DFT results

ordered Sc₀.₆Al₀.₄N in R3̄m
functional: PET-MAD-S 1.6 (machine-learned potential)
volume: 10 Å³/atom

InGa₃AlP₅ in R3m
functional: r2SCAN
volume: 21 Å³/atom

TaWSi₄ in P1̄
functional: PET-MAD-S 1.6 (machine-learned potential)
volume: 14 Å³/atom

Co₃Fe in Pm3̄m
functional: PBEsol
volume: 11 Å³/atom

bcc gold
functional: EAM (force field)
volume: 17 Å³/atom
measured: Au (Fm-3m): volume = 16.88 Å³/atom (293 K, diffraction)

Ag₄AuBi in C2
functional: PET-OMat-S (machine-learned potential)
volume: 20 Å³/atom

ordered Ga₀.₆Al₀.₄P in R3m
functional: PET-OMAD-S (machine-learned potential)
volume: 20 Å³/atom

ordered Hg₀.₂Zn₀.₈S in R3m
functional: PBEsol
volume: 20 Å³/atom

Ag5PS4I2 in Amm2
functional: PBEsol
volume: 23 Å³/atom

CsKB₆H₆ in F4̄3m
functional: PET-OMat-S (machine-learned potential)
volume: 15 Å³/atom

PbSiAs₂ in R3m
functional: SevenNet-0+D3(BJ) (machine-learned potential)
volume: 27 Å³/atom

Al₂In₆Sb₇As in Cm
functional: PBEsol
volume: 32 Å³/atom

B3P2N in Cmc21
functional: PBEsol
volume: 9 Å³/atom

InSb₃Se₃Te₃ in Pm
functional: PET-OMat-S+D3(BJ) (machine-learned potential)
volume: 29 Å³/atom

ordered Mg₀.₅Zn₀.₅O in Cm
functional: r2SCAN
volume: 12 Å³/atom

MoW3S12 in P4
functional: r2SCAN+D3(BJ)
volume: 24 Å³/atom

ordered Ni₃Ge₀.₅Si₀.₅ in P4/mmm
functional: PBE
volume: 11 Å³/atom

LiCaMg₂ in P4/mmm
functional: PBE
volume: 26 Å³/atom

Li₄SiGe₃O₁₀ in P1
functional: LDA
volume: 12 Å³/atom

ruthenium disulphide (RuS₂) in Pnnm
functional: PBEsol
volume: 15 Å³/atom
measured: RuS2 (Pa-3): volume = 14.72 Å³/atom (diffraction)

Sc₂TaNbO₈ in P2
functional: SevenNet-0 (machine-learned potential)
volume: 12 Å³/atom

InC in P63/mmc
functional: WC
volume: 16 Å³/atom

RuPt in P4/mmm
functional: optB88-vdW
volume: 15 Å³/atom

TiGeO₄ in Pmn2₁
functional: rigid-ion Morse (force field)
volume: 10 Å³/atom